cristobalite-like germanium diselenide [No. 122] by DFT-PBEsol -> unit cell dimension a 5.788 Å, cell parameter along the c axis 9.611 Å, crystal density 4.757 g/cm3, mean distance to the closest neighbouring atom 2.377 Å, mean bond length at the Se site for 2-fold coordination 2.377 Å [measured: a = 5.731, c = 9.691 Å (powder X-ray diffraction); GeSe2 (amorphous): density = 4.22 g/cm³]
GaAlSb2 [No. 8] by DFT-PBE -> mean density of states in a window of roughly ±0.2 eV centred on EF 0.407 states/eV per atom
FePd2Pt [No. 69] by DFT-r2SCAN (remark: doubtful: it includes the strain energy of another functional's geometry) -> formation energy per atom -0.20 eV/atom
InBAlAs3(100) [No. 44], 3.8 Å thick film by DFT-PBEsol -> ionization energy 4.50 eV
Ir2Se3 [Pbcn] by PET-MAD-S 1.6 (machine-learned potential) -> B0 158 GPa
Ca2SbCl [P3m1] by r²SCAN+rVV10 -> calculated VBM–CBM gap 1.62 eV
Ge5SSeTe3(010) [No. 8], 4.1 Å thick film by DFT-HSE06 -> ionization energy 5.23 eV
AlSb [F-43m], (110) surface, 8.8 Å film by SevenNet-l3i5 (machine-learned potential) -> surface energy per unit area 0.48 J/m2
HfSiC2(11-20) [No. 156], 5.0 Å thick film by WC -> calculated VBM–CBM gap 0.42 eV
indium arsenide, neutral indium-site vacancy, cell size N_atoms = 32 by DFT-PBEsol (remark: doubtful) -> net μ_spin per cell 0.340 Bohr magnetons, maximum local spin moment 0.020 Bohr magnetons
CoNiAlIn [No. 139] by PET-OMat-S (machine-learned potential) -> B0 140 GPa
YAg2(100) [No. 139], 9.1 Å thick film by DFT-PBE -> mean density of states in a window of roughly ±0.2 eV centred on EF 0.600 states/eV per atom
CuZn2GaS4 [No. 121] by LAK -> calculated VBM–CBM gap 2.20 eV
nickel hydride(001) [No. 225], 9.3 Å thick film by MACE-MPA-0 (machine-learned potential) -> surface energy per unit area 2.55 J/m2
Zr3GeO8 [No. 121] by DFT-PBE -> unit cell dimension a 5.049 Å, cell parameter along the c axis 10.58 Å, crystal density 5.838 g/cm3, mean distance to the closest neighbouring atom 1.962 Å, mean bond length at the Zr site for 4-fold coordination 2.106 Å [measured: a = 5.005, c = 10.452 Å (diffraction)]
Ru4Ge3Si [R3], Ir substituting for Ru (next to 6 Ge, 6 Ru and 1 Si), 1 in 16 by DFT-r2SCAN -> unit cell dimension a 6.856 Å, cell parameter along the c axis 8.293 Å, doped-site bond distance d_avg, averaged over the 13 nearest neighbours 2.783 Å, relative variation of the volume per atom 0.385 %
PtPd2 [P-3m1], neutral Pd vacancy (next to 6 Pd and 6 Pt), 24-atom cell by DFT-r2SCAN (remark: doubtful) -> mean density of states in a window of roughly ±0.4 eV centred on EF 1.438 states/eV per atom
PbB2GeO6 [No. 148], bismuth-on-lead substitution, 1/4 substitution by DFT-PBE -> net μ_spin per cell 0.998 Bohr magnetons, maximum local spin moment 0.403 Bohr magnetons
TiSnS4 [No. 12], 2D form, 1 layer thick by DFT-PBE (remark: doubtful) -> work function φ 6.30 eV
AgBi2S3Br(010) [No. 11], 4.0 Å thick film by HSE06@PBE -> calculated VBM–CBM gap 2.38 eV
BeZn2S2Te(010) [No. 44], 5.9 Å thick film by PET-OMat-S (machine-learned potential) -> surface energy per unit area 0.41 J/m2
PdPtTe4O10 [No. 2], 2D form, 2 ML by DFT (LDA) -> ionization energy 4.52 eV
cadmium selenide, (110) slab, ~8 Å thick, outermost Se replaced by S by DFT-PBEsol -> ionization energy 5.26 eV
Ba2TeS5 [No. 35] by DFT-PBEsol -> formation energy per atom -1.14 eV/atom